Calculated properties

We ran PET-MAD-S 1.6 (machine-learned potential) on ordered LaSb0.25As0.75 [Pm-3m, cubic] and found that its polycrystalline longitudinal sound velocity is 4.255 km s⁻¹, its isotropic aggregate VS is 2.560 km s⁻¹ and its Debye temperature from elastic constants is 269.2 K.
We ran EAM (force field) on Ag [Fm-3m, cubic] and found that its polycrystalline longitudinal sound velocity is 3.706 km s⁻¹, its isotropic aggregate VS is 1.688 km s⁻¹ and its Debye temperature from elastic constants is 219.8 K. Experimentally, Ag (Fm-3m) has a longitudinal speed of sound of 3.65 km/s (polycrystal, 295 K), a transverse speed of sound of 1.61 km/s (isotropic) and a Debye temperature of 215 K (representative value).
When CsRbSnBr6 [F-43m] is calculated with PET-OMat-S (machine-learned potential), the polycrystalline longitudinal sound velocity is 1.803 km s⁻¹, the isotropic aggregate VS is 0.983 km s⁻¹ and the Debye temperature from elastic constants is 96.60 K.
We ran DFT-PBEsol on bct Sn [I4/mmm, tetragonal] (initial space group I4/mmm) and found that its polycrystalline longitudinal sound velocity is 3.102 km s⁻¹, its isotropic aggregate VS is 1.287 km s⁻¹ and its Debye temperature from elastic constants is 146.0 K. Measurements on Sn (I41/amd) find a transverse speed of sound of 1670 m/s (298 K, rolled). Measurements on Sn (phase not stated) find a longitudinal speed of sound of 3.32 km/s (bulk (plate) velocity) and a Debye temperature of 200 K (low-temperature limit).
We ran MACE-MPA-0 (machine-learned potential) on isoferroplatinum (Pt3Fe) (remark: not the ground state) and found that its polycrystalline longitudinal sound velocity is 4.623 km s⁻¹, its isotropic aggregate VS is 2.365 km s⁻¹ and its Debye temperature from elastic constants is 320.2 K.
We ran SevenNet-0 (machine-learned potential) on Mn1 Zn3 [Pm-3m, cubic] (remark: not the ground state) and found that its polycrystalline longitudinal sound velocity is 3.592 km s⁻¹, its isotropic aggregate VS is 1.579 km s⁻¹ and its Debye temperature from elastic constants is 221.2 K.
When alpha-Al is calculated with DFT-PBEsol, the polycrystalline longitudinal sound velocity is 6.850 km s⁻¹, the isotropic aggregate VS is 3.563 km s⁻¹ and the Debye temperature from elastic constants is 468.7 K. As measured, it has a longitudinal speed of sound of 6.26 km/s (293 K, isotropic solid), a transverse speed of sound of 3.04 km/s (approximate) and a Debye temperature of 428 K (referred to 0 K).
When cubic perovskite CsSnBr3 is calculated with PET-MAD-S 1.6+D3(BJ) (machine-learned potential), the polycrystalline longitudinal sound velocity is 2.930 km s⁻¹, the isotropic aggregate VS is 1.535 km s⁻¹ and the Debye temperature from elastic constants is 151.0 K.
We ran DFT (LDA) on cubic BaPbO3 [Pm-3m, cubic] and found that its polycrystalline longitudinal sound velocity is 5.143 km s⁻¹, its isotropic aggregate VS is 2.912 km s⁻¹ and its Debye temperature from elastic constants is 387.7 K. When BaPbO3 (phase not stated) is measured, the Debye temperature is 166 K (oxygen-deficient, n-type).
When Ti [Fm-3m] is calculated with GFN1-xTB (tight binding), the polycrystalline longitudinal sound velocity is 7.420 km s⁻¹, the isotropic aggregate VS is 3.812 km s⁻¹ and the Debye temperature from elastic constants is 482.3 K. When Ti (P63/mmc) is measured, the longitudinal speed of sound is 6.07 km/s (polycrystal, 295 K) and the transverse speed of sound is 3.125 km/s (polycrystal, 295 K). When Ti (hcp, P63/mmc) is measured, the Debye temperature is 420 K (determined near 4 K).
When Ba2 O6 Ti1 Zr1 [Fm-3m, cubic] is calculated with MACE-MPA-0 (machine-learned potential), the polycrystalline longitudinal sound velocity is 6.768 km s⁻¹, the isotropic aggregate VS is 3.863 km s⁻¹ and the Debye temperature from elastic constants is 527.6 K.
When Al1 Ni1 Rh1 Ru1 [F-43m, cubic] is calculated with PET-OMat-S (machine-learned potential), the polycrystalline longitudinal sound velocity is 5.838 km s⁻¹, the isotropic aggregate VS is 2.995 km s⁻¹ and the Debye temperature from elastic constants is 423.6 K.
We ran DFT-r2SCAN on rock-salt CdSe and found that its polycrystalline longitudinal sound velocity is 4.070 km s⁻¹, its isotropic aggregate VS is 2.182 km s⁻¹ and its Debye temperature from elastic constants is 254.7 K. Experimentally, CdSe (P63mc) has a longitudinal speed of sound of 3.63 km/s, a transverse speed of sound of 1.54 km/s (single crystal, 300 K, piezoelectrically active shear mode) and a Debye temperature of 181 K.
We ran SevenNet-0+D3(BJ) (machine-learned potential) on sylvite (KCl) and found that its polycrystalline longitudinal sound velocity is 4.267 km s⁻¹, its isotropic aggregate VS is 2.396 km s⁻¹ and its Debye temperature from elastic constants is 253.3 K. In experiments on it, the longitudinal speed of sound is 3.88 km/s (298 K), the transverse speed of sound is 2.178 km/s (NaCl structure, polycrystal, derived from elastic constants and density, VRH average) and the Debye temperature is 230 K (sylvite).
When half-Heusler LaPtBi is calculated with DFT-PBEsol, the polycrystalline longitudinal sound velocity is 3.506 km s⁻¹, the isotropic aggregate VS is 1.808 km s⁻¹ and the Debye temperature from elastic constants is 201.0 K.
When CdO [Fm-3m] is calculated with DFT-PBE, the polycrystalline longitudinal sound velocity is 4.846 km s⁻¹, the isotropic aggregate VS is 2.353 km s⁻¹ and the Debye temperature from elastic constants is 330.7 K. Experimentally, it has a Debye temperature of 450 K.
When Cr1 Mn1 Ti2 [Fm-3m, cubic] is calculated with MACE-MPA-0 (machine-learned potential), the polycrystalline longitudinal sound velocity is 6.013 km s⁻¹, the isotropic aggregate VS is 3.084 km s⁻¹ and the Debye temperature from elastic constants is 432.6 K.
When ordered Si0.5Sn0.5 [Fm-3m, cubic] is calculated with r2SCAN+D3(BJ)-ATM, the polycrystalline longitudinal sound velocity is 4.526 km s⁻¹, the isotropic aggregate VS is 2.258 km s⁻¹ and the Debye temperature from elastic constants is 269.8 K.
We ran SevenNet-0 (machine-learned potential) on spinel ZnIn2O4 and found that its polycrystalline longitudinal sound velocity is 5.566 km s⁻¹, its isotropic aggregate VS is 2.730 km s⁻¹ and its Debye temperature from elastic constants is 385.7 K.
We ran DFT (LDA) on AuCu3-type YIn3 and found that its polycrystalline longitudinal sound velocity is 3.797 km s⁻¹, its isotropic aggregate VS is 2.046 km s⁻¹ and its Debye temperature from elastic constants is 238.9 K.
When Ga4 N3 P1 [P-43m, cubic] (at the lattice parameters of Al4PN3) is calculated with PET-OMAD-S (machine-learned potential), the polycrystalline longitudinal sound velocity is 7.005 km s⁻¹, the isotropic aggregate VS is 3.666 km s⁻¹ and the Debye temperature from elastic constants is 524.0 K.
When beta-HgS [F-43m, cubic] is calculated with PBEsol+D3(BJ), the polycrystalline longitudinal sound velocity is 3.296 km s⁻¹, the isotropic aggregate VS is 1.295 km s⁻¹ and the Debye temperature from elastic constants is 149.0 K. When HgS (cinnabar, P3121) is measured, the longitudinal speed of sound is 2.4 km/s and the transverse speed of sound is 1.27 km/s. When HgS (phase not stated) is measured, the Debye temperature is 152 K (calorimetric, extrapolated to 0 K).
When zinc-blende HgSe [F-43m, cubic] (at the lattice parameters of CdSe) is calculated with MACE-MPA-0 (machine-learned potential), the polycrystalline longitudinal sound velocity is 2.784 km s⁻¹, the isotropic aggregate VS is 1.231 km s⁻¹ and the Debye temperature from elastic constants is 132.7 K. As measured, unstrained HgSe (zinc blende, F-43m) has a Debye temperature of 152 K (from elastic constants).
We ran DFT-r2SCAN on rock-salt LaP and found that its polycrystalline longitudinal sound velocity is 5.272 km s⁻¹, its isotropic aggregate VS is 3.082 km s⁻¹ and its Debye temperature from elastic constants is 335.5 K.
We ran PET-OMAD-S (machine-learned potential) on Pb1 Zn1 [Pm-3m, cubic] and found that its polycrystalline longitudinal sound velocity is 2.284 km s⁻¹, its isotropic aggregate VS is 0.689 km s⁻¹ and its Debye temperature from elastic constants is 82.33 K.
When Al2 Co1 Rh1 [P4/mmm, tetragonal] is calculated with DFT-PBE, the polycrystalline longitudinal sound velocity is 6.793 km s⁻¹, the isotropic aggregate VS is 3.881 km s⁻¹ and the Debye temperature from elastic constants is 551.7 K.
When Co4 Li1 Sc1 Se8 [F-43m, cubic] is calculated with PET-OMat-S (machine-learned potential), the polycrystalline longitudinal sound velocity is 3.773 km s⁻¹, the isotropic aggregate VS is 1.074 km s⁻¹ and the Debye temperature from elastic constants is 134.8 K.
We ran PET-OMat-S (machine-learned potential) on Ag1 Br6 K2 W1 [Fm-3m, cubic] and found that its polycrystalline longitudinal sound velocity is 2.759 km s⁻¹, its isotropic aggregate VS is 1.254 km s⁻¹ and its Debye temperature from elastic constants is 132.2 K.
We ran DFT-r2SCAN on rock-salt SnSe [Fm-3m, cubic] and found that its polycrystalline longitudinal sound velocity is 4.002 km s⁻¹, its isotropic aggregate VS is 2.302 km s⁻¹ and its Debye temperature from elastic constants is 252.9 K. As measured, SnSe (Pnma) has a transverse speed of sound of 1250 m/s (ultrasonic pulse echo) and a Debye temperature of 142 K (300 K, from elastic constants, from measured mean sound velocity, ultrasonic pulse-echo). As measured, SnSe (α, Pnma) has a longitudinal speed of sound of 2717 m/s.
We ran PET-OMat-S (machine-learned potential) on Heusler MnCo2Sb and found that its polycrystalline longitudinal sound velocity is 5.179 km s⁻¹, its isotropic aggregate VS is 2.749 km s⁻¹ and its Debye temperature from elastic constants is 383.7 K.
When cubic double perovskite La2MnCoO6 is calculated with PET-OMat-S (machine-learned potential), the polycrystalline longitudinal sound velocity is 6.146 km s⁻¹, the isotropic aggregate VS is 2.976 km s⁻¹ and the Debye temperature from elastic constants is 435.9 K.
When cubic BaCl2 [Fm-3m, cubic] is calculated with PET-MAD-S 1.6 (machine-learned potential), the polycrystalline longitudinal sound velocity is 3.695 km s⁻¹, the isotropic aggregate VS is 1.888 km s⁻¹ and the Debye temperature from elastic constants is 196.4 K.